Simulation summary

According to r²SCAN, PdFeP6 (#12) has a worst-axis resistivity scaling figure of merit ρ0 × λ of 331 ×10⁻¹⁶ Ω m².
According to r2SCAN shifted to the HSE06 gap, Mo2Tl3KO8 (#164) has a n∞ of 2.02, a high-frequency dielectric constant ε∞ of 4.09, a refractive index at 589 nm of 2.08, a zero-frequency electronic birefringence Δn(0) of 0.024, a double refraction for 589 nm light of 0.023 and an Abbe no. of 24.
At the r²SCAN level, Zr5MgP6 (#12) shows a Zr 4d PDOS at EF (states/eV/Zr atom) of 0.61 and a P 3p PDOS at EF (states/eV/P atom) of 0.12.
According to r²SCAN, W2La2C3 (#14) has a La 5d electron count per atom (filled states) of 2.1, a La 4f electron count per atom (filled states) of 0.2, a DOS-weighted average of E − EF over occupied La 4f states of -1.98 eV, a W 5d electron count per atom (filled states) of 4.7, a DOS-weighted average of E − EF over occupied W 5d states of -3.53 eV and a C 2p electron count per atom (filled states) of 3.2.
According to r²SCAN, RuTh (#63) has a Th-site Vzz of -35.8 ×10²¹ V/m², a ηQ(Th) of 0.38, an unsigned quadrupole coupling constant (QCC) of Th of 2693 MHz, a highest Th NQR frequency of 786 MHz, a Ru-site Vzz of -8.38 ×10²¹ V/m² and a ηQ(Ru) of 0.40.
At the r²SCAN level, CsSbP2O8 (#148) shows a conduction-band effective mass of 1.20 m₀.
According to r²SCAN, CsCuGaF6 (Imma) has a computed minimum direct band gap of 1.20 eV.
At the r²SCAN level, GaInPdBa (#160) shows a lightness in the CIE L*a*b* color space of 77, an a* value of 3, a CIELAB b* (+ yellow, − blue) of 29 and a C* value in CIELAB color space of 30.
According to r²SCAN, Na2SbB3O8 (#14) has a Pugh ratio (K/G) of 1.40, a speed of longitudinal sound waves of 5.25 km/s, a transverse sound velocity of 3.18 km/s, a Debye sound velocity vD of 3.51 km/s, a ΘD of 469 K and a minimum lattice thermal conductivity κ_min of 1.3 W/m-K.
According to r²SCAN, BaCa3Rh (Pm-3m) has a net magnetic moment μ of 0.00 μB/atom.
At the HSE06 level, Ta2YbBa3O9 (#164) shows a computed energy gap of 0.80 eV.
According to r2SCAN+SOC, ThKBr5 (#63) has a r2SCAN gap with SOC of 3.49 eV.
According to r2SCAN+rVV10, KNa2AlP2 (Ibam) has an energy above the convex hull of 67 meV per atom, a cohesive energy of the solid of 2.94 eV/atom and a ρ of 1.94 g cm⁻³.
According to r2SCAN+SOC, C26H36N2O10Zn (#5) has a r2SCAN gap with SOC of 4.10 eV.
At the r²SCAN level, Cs3Re4O16P3 (#215) shows a conduction-band effective mass of 10.00 m₀.
At the r²SCAN level, CoPr3Ge2 (#62) shows a Pr 5d electron count per atom (filled states) of 2.2, a DOS-weighted average of E − EF over occupied Pr 5d states of -1.84 eV, a Co 3d electron count per atom (filled states) of 7.8, a DOS-weighted average of E − EF over occupied Co 3d states of -2.02 eV, a Ge 4s electron count per atom (filled states) of 1.4 and a DOS-weighted average of E − EF over occupied Ge 4s states of -8.25 eV.
At the r2SCAN+rVV10 level, C16H11N5S2 (#2) shows a b-axis hole mass mh,b of 5.5 m₀.
At the r²SCAN level, ZnRh2MgSc4 (#166) shows an average net Bader charge per Sc atom of 1.46 e, an average net Bader charge per Mg atom of 1.29 e, an average net Bader charge per Rh atom of -3.00 e and an average net Bader charge per Zn atom of -1.12 e.
At the r²SCAN level, YMnSi (P4/nmm) shows a net magnetic moment μ of 0.00 μB/atom.
According to r²SCAN, Sr2CuRhO5 (Cmc21) has a Pugh ratio (K/G) of 2.00, a speed of longitudinal sound waves of 5.27 km/s, a transverse sound velocity of 2.88 km/s, a Debye sound velocity vD of 3.22 km/s, a ΘD of 408 K and a minimum lattice thermal conductivity κ_min of 1.1 W/m-K.
According to r²SCAN, thulium oxysulfide (Tm2O2S) (#164) has a mean atomic volume of 15.5 Å^3/atom. Experimentally, it has a volume of 15.90 Å³/atom (diffraction).
According to r²SCAN, Cu2CdGeSe2S2 (Fmm2) has a single-crystal elastic constant C11 of 113 GPa, a single-crystal elastic constant C12 of 37.7 GPa, a single-crystal elastic constant C13 of 59.3 GPa, a single-crystal elastic constant C22 of 124 GPa, a single-crystal elastic constant C23 of 56.3 GPa and a single-crystal elastic constant C33 of 87.6 GPa.
At the r2SCAN+rVV10 level, HgK2CsCl5 (#71) shows a conduction-band effective mass of 0.75 m₀.
At the r2SCAN+U shifted to the HSE06 gap level, CrVO4-type titanium(III) phosphate (#63) shows a real part of the refractive index for E ∥ a at 589 nm of 1.78, an index of refraction for b-polarized light (589 nm) of 1.91 and a refractive index for 589 nm light polarised parallel to the c-axis of 1.85.
According to r²SCAN, Ta6Mo (I4/mmm) has an E_form of -0.06 eV/atom.
According to r²SCAN, Mo2Rh4Pt3 (C2/m) has an unscreened plasma frequency of 4.26 eV, a Fermi velocity vF (rms) of 3.17 ×10⁵ m/s, a ρλ of 9.72 ×10⁻¹⁶ Ω m², a lowest free-carrier plasma energy of 3.37 eV, a maximum Drude plasma frequency of 4.94 eV and a product of bulk resistivity and mean free path (ρ0λ) along the optimal axis of 7.44 ×10⁻¹⁶ Ω m².
At the r²SCAN level, Pd4Ti3As4 (#121) shows a me* (DOS) of 0.91 m₀, an effective density of states in the conduction band at 300 K of 2.2e+19 cm^-3, an energy difference between the first and second conduction bands of 0.04 eV, a mh of 0.96 m₀, a hole density-of-states effective mass of 2.5 m₀ and an effective density of states for holes at T = 300 K of 9.7e+19 cm^-3.
At the r²SCAN level, Zn3PdLa (#63) shows a La-site Vzz of 5.21 ×10²¹ V/m², a ηQ(La) of 0.51, an unsigned quadrupole coupling constant (QCC) of La of 26.0 MHz, a highest La NQR frequency of 5.41 MHz, a Pd-site Vzz of 13.4 ×10²¹ V/m² and a ηQ(Pd) of 0.30.
According to r²SCAN, Tl2SeO4 (P212121) has a me* (DOS) of 2.1 m₀, an effective density of states in the conduction band at 300 K of 7.8e+19 cm^-3, an energy difference between the first and second conduction bands of 0.00 eV, a mh of 3.0 m₀, a hole density-of-states effective mass of 6.3 m₀ and an effective density of states for holes at T = 300 K of 3.9e+20 cm^-3.
At the r²SCAN level, UAcCe2S8 (#47) shows a shortest U–S bond length of 2.68 Å, a shortest Ce–S bond length of 2.79 Å and a shortest Ac–S bond length of 2.99 Å.
According to r2SCAN+U+rVV10, Fe2CuCsI8 (#12) has an average net Bader charge per Cs atom of 0.85 e, an average net Bader charge per Cu atom of 0.53 e, an average net Bader charge per Fe atom of 1.11 e and an average net Bader charge per I atom of -0.45 e.
According to r2SCAN+rVV10 shifted to the HSE06 gap, NpLiCl6 (#148) has a refractive index perpendicular to the c axis at 589 nm of 2.05 and a refractive index for 589 nm light polarised parallel to the c-axis of 2.06.